Computed values

| crystal | space group | system | method | remark | result | experiment |
|---|---|---|---|---|---|---|
| zinc-blende GaAs | F-43m | (110) surface, 6.0 Å film | PBEsol | - | ionization energy 5.03 eV | ionisation energy 5.47 eV ((110) face) |
| KH2PO3Te | Cm | Ge substituting for P, 1 in 4 | r2SCAN | - | net spin moment of the cell 1.001 μB; largest spin moment on one atom 0.156 μB | - |
| 2H-WSSe | - | free-standing 2D crystal, 1L | LDA | doubtful | electron affinity 4.19 eV | - |
| löllingite (FeAs2) | - | (100) face, 10.5 Å thick film | r2SCAN | - | surface energy 2.28 J/m2 | - |